First-principles data

[r²SCAN+rVV10] Ta3Cr3N (Fd-3m): net magnetization = 0.11 μ_B/atom
[r2SCAN meta-GGA] Sc3InN2 (P63/mmc): ΔH_f = -1.64 eV atom⁻¹
[r2SCAN meta-GGA] SrIn2Bi2 (P63/mmc): bulk modulus B_0 = 35 GPa
[r2SCAN meta-GGA] Ca5Pd2Bi (I4/mcm), (001) surface (remark: on the Bi side of (001), S next to Ca, H to Bi and Ca): r2SCAN activation energy for dissociation of adsorbed H2S = 0.22 eV, energy of dissociatively adsorbed H2S with adjacent fragments, using the r²SCAN functional = -0.97 eV, H2S dissociation TS energy (r2SCAN) = -0.484 eV
[a hybrid's calculation of manganese's light (HSE06 ΔSCF on r²SCAN+U's structure, scaled to measurement)] Mg2CdSe3 (Cmc2_1): luminescence energy of divalent manganese = 2.22 eV
[r2SCAN meta-GGA] Ti15IrSi16 (Cm): mass density = 4.82 g/cc, decomposition energy ΔE_d (compound minus competing phases) = 59 meV atom⁻¹, crystal binding energy relative to isolated atoms = 5.49 eV atom⁻¹, DOS(E_F) = 0.45 per eV per atom
[derived from HSE06, and from the study of a defect (r²SCAN, against HSE06's band edges)] Al2SnO5 (Cmcm), Fe atom occupying an Al lattice site (Fe(Al)): depth of the Fe acceptor level from the nearest band edge = 0.77 eV
[r²SCAN+rVV10] SrZrO3 (Cmcm): mass density = 5.45 g/cc, decomposition energy ΔE_d (compound minus competing phases) = 7 meV atom⁻¹, crystal binding energy relative to isolated atoms = 6.92 eV atom⁻¹ [lab value: SrZrO3 (Pnma): density = 5.48 g/cm³]
[r²SCAN+rVV10] Ba2GeSe4 (Ama2): mass density = 4.91 g/cc, decomposition energy ΔE_d (compound minus competing phases) = 37 meV atom⁻¹, crystal binding energy relative to isolated atoms = 4.33 eV atom⁻¹
[QSGW] luzonite-type In3GaAs4 (P-43m): calculated bandgap energy = 0.72 eV [lab value: In0.75Ga0.25As (alloy, F-43m): band gap = 0.57 eV (12 K, band-to-band photoluminescence peak)]
[r²SCAN+D4] Zr3TaSe8 (R-3m): shear modulus of elasticity = 18 GPa, Young's modulus = 46 GPa
[r²SCAN+rVV10] SrCuSn2 (Cmcm): net magnetization = 0.00 μ_B/atom
[r2SCAN meta-GGA] TiGaAl2 (P4/mmm): shear modulus of elasticity = 68 GPa, Young's modulus = 171 GPa
[r²SCAN+rVV10] PbSBr (C2/m): net magnetization = 0.00 μ_B/atom
[r2SCAN meta-GGA] chalcopyrite AgAlTe2, (110) facet (remark: on (110), C next to Al, H to Al and Te): r2SCAN activation energy for dissociation of adsorbed CH4 = 1.54 eV, energy barrier for dissociating gaseous CH4 on the surface (r²SCAN) = 1.459 eV, CH4 dissociation TS energy (r2SCAN) = 1.46 eV
[r2SCAN meta-GGA] Nb2CuSi2 (P4/mbm), (100) facet: vacuum work function = 4.34 eV